Computed values

formula, symmetry, case, functional, remark, result, observed
PbAl2TiO6, P4/mmm, at 5 GPa, revPBE, -, computed direct band gap 0.966 eV, -
ordered InAs0.25Sb0.75, Cmmm, -, DFT-r2SCAN, -, formation energy per atom 0.13 eV atom⁻¹, -
WTiSiGe, Pmm2, -, PET-OMAD-S (machine-learned potential), -, Voigt–Reuss–Hill shear modulus 67.13 GPa; VRH Young's modulus 178.2 GPa; νH 0.327; polycrystalline longitudinal sound velocity 5.302 km/s; shear sound speed (polycrystalline) 2.687 km/s; Debye characteristic temperature from elastic data 364.9 K, -
CrCuKN2, P-4m2, -, DFT-PBEsol, doubtful, density of electronic states g(E) within roughly 0.2 eV on either side of the Fermi level 0.324 states/eV per atom; spin polarisation of the electronic states near the Fermi level 99.23 %, -
Sc2O3, C2/m, -, DFT-r2SCAN, -, cell volume per atom 12.0 Å³/atom, Sc2O3 (Ia-3): volume 11.92 Å³/atom (diffraction)
wurtzite zinc sulphide, P6_3mc, -, DFT (LDA), -, computed direct band gap 2.123 eV, "band gap 3.91 eV (2H, 2 K, gap at Gamma)"
NiRu, P4/mmm, uniaxial [100] strain of +1.5%, DFT (LDA), -, cell volume per atom 11.7 Å³/atom, -
Co2IrSi6, Immm, -, DFT-PBE, -, cell volume per atom 13.7 Å³/atom, -